DFT results

Q: What does r2SCAN+U give for FeAs3O9 (Cc) (at 600 K)?
A: The lattice thermal conductivity κ$_L$ in the a direction is 1.5 W/(m K), the b-direction phonon thermal conductivity k$_{ph}$ is 1.4 W/(m K) and the lattice thermal conductivity along the c axis is 1.3 W/(m K).

Q: What does HSE06 with spin–orbit coupling give for electron carriers in Al$_2$SeS$_2$ (I4$_1$md, #109)?
A: The Seebeck coefficient at 900 K and a carrier concentration of 1e+18 cm⁻³ is -519 μV/K, the Seebeck coefficient at 900 K and a carrier concentration of 1e+19 cm⁻³ is -323 μV/K and the Seebeck coefficient at 900 K and a carrier concentration of 1e+20 cm⁻³ is -150 μV/K.

Q: What does r2SCAN+U give for Mg2NiNb2O8 (C2/c) (at 300 K)?
A: The phonon thermal conductivity in the a direction inside one 100 nm grain is 3.3 W/(m K), the b-axis κ$_{ph}$ within one 100 nm crystallite is 4.2 W/(m K) and the intragranular κ$_{lat}$ along the c axis (grain size 100 nm) is 5.1 W/(m K).

Task: estimate the r²SCAN result for Mg$_6$CdZnO$_8$ (P4/mmm, #123).
Answer: root-mean-square displacement of Mg along one axis at 298 K 0.070 Å, root-mean-square displacement of Cd along one axis at 298 K 0.060 Å, root-mean-square displacement of Zn along one axis at 298 K 0.069 Å and root-mean-square displacement of O along one axis at 298 K 0.071 Å

Q: What does r2SCAN+U give for K$_2$Mn(SO$_4$)F$_3$ (Pbcn, #60) (remark: has imaginary modes; without LO-TO splitting)?
A: The highest optical phonon frequency at Γ is 1247 cm-1.

Task: estimate the r²SCAN result for Ti$_4$C$_3$O (R$\bar{3}$m, #166).
Answer: Drude plasma energy 3.8 eV, Fermi velocity v$_F$ (rms) 0.39 ×10⁶ m/s, N(E$_F$) for both spins 0.36 per eV per atom, λ 0.61, transport electron-phonon coupling constant 0.64 and λ$_{tr}$-weighted median phonon energy 34 meV

Q: What does r²SCAN give for Na$_3$AuS$_2$ (R$\bar{3}$c, #167)?
A: The upper limit of the phonon spectrum is 381 cm-1, the highest longitudinal-optic mode frequency at the Brillouin zone centre is 381 cm-1, the average phonon frequency is 163 cm-1, the Θ$_D$ from the first moment of the phonon DOS is 312 K, the maximum phonon gap is 79 cm-1 and the phonon zero-point energy E$_{ZP}$ is 30.3 meV per atom.

Task: estimate the r2SCAN and HSE06 result for La$_6$FeSn$_2$S$_{14}$ (P3, #143).
Answer: electronic contribution to the dielectric constant 6.28, ionic dielectric constant 12.0, refractive index n 2.51, Δn 0.001, normal-incidence reflectance below the band gap 0.185 and electronic polarizability volume 85.3 Å³ per formula unit

Task: estimate the HSE result for the Cu 2p3/2 core level of La2Cu2O5 (Pbam).
Answer: BE relative to the VBM 929.39 eV

Task: estimate the r2SCAN with spin–orbit coupling result for K2CuP (Cmcm) (remark: The undoped crystal's own electrons and holes change the coefficient by 10 μV/K or more up to 10¹⁸ per cm³ at 900 K, and the second set's often at heavier doping and lower temperature too. Those values hang on the gap, and on giving electrons and holes the same relaxation time. r2SCAN usually makes a gap too narrow. HSE06 gives these bands a gap of 1.88 eV).
Answer: undoped a-axis Seebeck coefficient at 900 K -724 μV/K, thermoelectric power of the undoped crystal parallel to the b axis at 900 K -513 μV/K and S$_c$ (undoped, 900 K) -663 μV/K

Q: What does r2SCAN with spin–orbit coupling give for YWB$_4$ (Pbam, #55) (remark: The undoped crystal's own electrons and holes change the coefficient by 10 μV/K or more up to 10¹⁸ per cm³ at 300 K, up to 10¹⁹ at 600 K and up to 10²⁰ at 900 K, and the second set's often at heavier doping and lower temperature too. Those values, of which some even have their sign reversed, hang on the gap, and on giving electrons and holes the same relaxation time. r2SCAN usually makes a gap too narrow. HSE06 gives these bands a gap of 0.44 eV)?
A: The undoped a-axis Seebeck coefficient at 300 K is -255 μV/K, the undoped a-axis Seebeck coefficient at 600 K is -232 μV/K, the undoped a-axis Seebeck coefficient at 900 K is -217 μV/K, the thermoelectric power of the undoped crystal parallel to the b axis at 300 K is -528 μV/K, the thermoelectric power of the undoped crystal parallel to the b axis at 600 K is -374 μV/K and the thermoelectric power of the undoped crystal parallel to the b axis at 900 K is -286 μV/K.

Q: What does HSE06 with spin–orbit coupling give for holes in SrGaAlSe4 (P4/nbm)?
A: The Seebeck coefficient at 900 K and a carrier concentration of 1e+18 cm⁻³ is 730 μV/K, the Seebeck coefficient at 900 K and a carrier concentration of 1e+19 cm⁻³ is 531 μV/K, the Seebeck coefficient at 900 K and a carrier concentration of 1e+20 cm⁻³ is 334 μV/K and the Seebeck coefficient at 900 K and a carrier concentration of 1e+21 cm⁻³ is 142 μV/K.

Q: What does r²SCAN give for Ag2SiS3 (C2/c)?
A: The total (electronic + ionic) dielectric constant is 13.4.

Task: estimate the r2SCAN with spin–orbit coupling result for hole transport in LiBa$_2$ReN$_4$ (P2$_1$/m, #11).
Answer: Seebeck coefficient at 600 K and a carrier concentration of 1e+18 cm⁻³ 778 μV/K, Seebeck coefficient at 600 K and a carrier concentration of 1e+19 cm⁻³ 579 μV/K, Seebeck coefficient at 600 K and a carrier concentration of 1e+20 cm⁻³ 381 μV/K and Seebeck coefficient at 600 K and a carrier concentration of 1e+21 cm⁻³ 182 μV/K

Task: estimate the r²SCAN result for La$_2$YScS$_6$ (P2$_1$/c, #14).
Answer: root-mean-square displacement of lanthanum atoms along a at 298 K 0.106 Å, root-mean-square displacement of lanthanum atoms along b at 298 K 0.086 Å, u$_{rms}$,∥c(La, 298 K) 0.111 Å, root-mean-square displacement of yttrium atoms along a at 298 K 0.092 Å, root-mean-square displacement of yttrium atoms along b at 298 K 0.084 Å and u$_{rms}$,∥c(Y, 298 K) 0.092 Å

Task: estimate the r²SCAN result for MgTiNi$_2$Sb$_2$ (I$\bar{4}$2d, #122) (at 300 kelvin).
Answer: κ$_L$ 11 W/(m K), lattice contribution to thermal conductivity in the isotopically pure limit 11 W/(m K), phonon thermal conductivity κ$_{ph}$ in grains of size 100 nm 6.1 W/(m K), lattice component of thermal diffusivity 4.9 mm²/s, volumetric specific heat at constant volume 2.17 MJ/(m³ K) and heat-capacity-weighted phonon–phonon linewidth in per cent of frequency 0.55
In experiments on MgTiNi2Sb2 (alloy, F-43m), the thermal conductivity is 5 W/(m K) (295 K, less the electrons' part, total conductivity less Wiedemann-Franz part).